{"compound": "Al₅GaN₅Sb", "space_group": "P3m1", "method": "PBEsol", "lowest optical phonon at the zone centre (negative if imaginary) [cm⁻¹]": 18.29}
{"compound": "Ti₂BiKO₆", "space_group": "P4mm", "method": "HSE06", "remark": "doubtful: it relaxed to a cell whose proportions differ from the given one's by over 8%", "volume [Å³ per atom]": 13.5}
{"compound": "Ta₄V", "space_group": "R3̄m", "method": "r2SCAN", "density [g/cm³]": 14.99, "mean distance to the nearest neighbour [Å]": 2.776, "lattice constant a [Å]": 4.599, "lattice constant c [Å]": 14.05, "mean distance from the Ta site to its 8 nearest neighbours [Å]": 2.822}
{"compound": "Ga₃Al₂InN₆", "space_group": "P1", "method": "optB88-vdW", "calculated band gap [eV]": 2.16}
{"compound": "1T-tin(IV) selenide", "method": "QSGW", "calculated smallest direct gap [eV]": 2.139, "measured": "smallest direct gap = 1.62 eV (CdI2 type (C6), direct transition, optical absorption)"}
{"compound": "In4NPAs2", "space_group": "P3m1", "method": "GFN1-xTB (tight binding)", "lowest optical phonon at the zone centre (negative if imaginary) [cm⁻¹]": 16.84}
{"compound": "chalcopyrite copper gallium disulfide", "space_group": "I4̄2d", "system": "uniaxial [110] strain of -3%, laterally clamped", "method": "HISS+SOC", "calculated smallest direct gap [eV]": 3.008, "energy relative to the unstrained cell [meV/atom]": 7.947, "uniaxial stress, positive in tension [GPa]": -4.652, "measured": "unstrained CuGaS2 (I-42d): band gap = 2.33 eV"}
{"compound": "In5Al2GaN8", "space_group": "Cm", "method": "LDA", "calculated band gap [eV]": 0.34}
{"compound": "PtSr₂H₄", "space_group": "I4/mmm", "system": "(001) biaxial strain, ε∥ = +2%, ε⊥ = 0", "method": "optB88-vdW", "remark": "without LO-TO splitting", "highest zone-center phonon [cm⁻¹]": 1978}
{"compound": "tellurium", "space_group": "P3₁21", "system": "uniaxial [0001] strain of +1%, laterally clamped", "method": "QSGW", "calculated band gap [eV]": 1.12, "measured": "unstrained Te (P3121): band gap = 0.32 eV (298 K)"}
{"compound": "Na2PbSnCl6", "space_group": "R3", "method": "r²SCAN+SOC", "calculated band gap [eV]": 3.12}
{"compound": "LaLi₂AgP₂", "space_group": "P3̄m1", "system": "[0001] axis strained uniaxially by -3%", "method": "HSE06", "volume [Å³ per atom]": 17.8}
{"compound": "CuNa₄RbO₂Se", "space_group": "P4/mmm", "method": "HSE12", "calculated band gap [eV]": 2.92}
{"compound": "MgAg₂GeS₂Te₂", "space_group": "Fmm2", "method": "PET-OMat-S (machine-learned potential)", "bulk modulus [GPa]": 43}
{"compound": "BiZnCu", "space_group": "Cmcm", "method": "rVV10", "density of states within about 0.2 eV of the Fermi level [states/eV per atom]": 0.313, "shear modulus (Hill average) [GPa]": 17.81, "Young's modulus (Hill average) [GPa]": 47.37, "Poisson's ratio (Hill average)": 0.330}
{"compound": "V₆GeAs", "space_group": "Pm3̄", "method": "PET-OMat-S (machine-learned potential)", "lowest optical phonon at the zone centre (negative if imaginary) [cm⁻¹]": 135.1}
{"compound": "GaCo₂Fe", "space_group": "Fm3̄m", "method": "mBEEF", "volume [Å³ per atom]": 11.3, "measured": "volume = 11.80 Å³/atom (diffraction)"}
{"compound": "ordered In₀.₇₅Ga₀.₂₅Te₀.₅Se₀.₅", "space_group": "R3m", "system": "shear strain of +1.5% between the [11̄00] and [112̄0] directions", "method": "PET-MAD-S 1.6+D3(BJ) (machine-learned potential)", "energy relative to the unstrained cell [meV/atom]": 0.390, "shear stress [GPa]": 0.300}
{"compound": "Hf₄SnO₉", "space_group": "C2", "method": "AM05", "remark": "doubtful: it includes the strain energy of another functional's geometry", "formation energy [eV per atom]": -3.06}
{"compound": "CrIrO₄", "space_group": "Cmmm", "method": "r2SCAN", "density of states within about 0.4 eV of the Fermi level [states/eV per atom]": 0.319, "spin polarisation near the Fermi level [%]": 20.01, "highest zone-centre vibration of the computed cell [cm⁻¹]": 734.9, "largest spin moment on one atom [μB]": 2.158}
{"compound": "In₂BNP₂", "space_group": "Cm", "system": "[001] axis strained uniaxially by -1.5%", "method": "optPBE-vdW", "density of states within about 0.2 eV of the Fermi level [states/eV per atom]": 0.038, "energy relative to the unstrained cell [meV/atom]": 1.323, "uniaxial stress, positive in tension [GPa]": -1.585}
{"compound": "Zn5S2Te3", "space_group": "I-4m2", "method": "MACE-MPA-0 (machine-learned potential)", "remark": "without LO-TO splitting", "highest zone-center phonon [cm⁻¹]": 252}
{"compound": "ordered BeTe₀.₇₅Se₀.₂₅", "space_group": "Amm2", "method": "HSE06", "lowest optical phonon at the zone centre (negative if imaginary) [cm⁻¹]": 31.29}
{"compound": "ordered CsNaS₀.₅Te₀.₅", "space_group": "P4mm", "method": "r2SCAN", "formation energy [eV per atom]": -1.24}
{"compound": "ordered Mg₀.₈Zn₀.₂O", "space_group": "R3̄m", "system": "under 12 GPa", "method": "r2SCAN", "lattice constant a [Å]": 2.920, "lattice constant c [Å]": 35.73, "density [g/cm³]": 4.581, "mean distance to the nearest neighbour [Å]": 2.058, "shortest distance from O to its first shell of neighbours [Å]": 2.045, "longest distance from O to its first shell of neighbours [Å]": 2.096}
{"compound": "ZnIr₂Mo", "space_group": "P4/mmm", "method": "PET-OMat-S (machine-learned potential)", "formation energy [eV per atom]": -0.30}
{"compound": "Sc2AlN3", "space_group": "P-3m1", "system": "-1% biaxial strain in the (0001) plane", "method": "evGW0@PBEsol", "calculated band gap [eV]": 1.58}
{"compound": "ordered Hf₀.₅Zr₀.₅Cu", "space_group": "P4mm", "method": "rev-vdW-DF2", "density of states within about 0.2 eV of the Fermi level [states/eV per atom]": 0.571, "mean Fermi velocity [10⁵ m/s]": 4.675}
{"compound": "BaAgGe", "space_group": "P-6m2", "method": "HSE06", "remark": "doubtful: it includes the strain energy of another functional's geometry", "formation energy [eV per atom]": -0.38}
{"compound": "MgAg₂GeTe₄", "space_group": "I4̄2m", "system": "using the K₂MgGeTe₄ cell parameters", "method": "r2SCAN", "mean distance to the nearest neighbour [Å]": 2.896, "mean distance from the Ag site to its 10 nearest neighbours [Å]": 3.665}
{"compound": "ordered AgScS₁.₅Se₀.₅", "space_group": "C2", "method": "GW (G0W0 from HSE06)", "calculated band gap [eV]": 3.26}
{"compound": "RhZrLiGe", "space_group": "F4̄3m", "method": "PET-MAD-S 1.6 (machine-learned potential)", "longitudinal speed of sound in a polycrystal [km/s]": 4.950, "transverse speed of sound in a polycrystal [km/s]": 2.323, "elastic Debye temperature [K]": 313.8}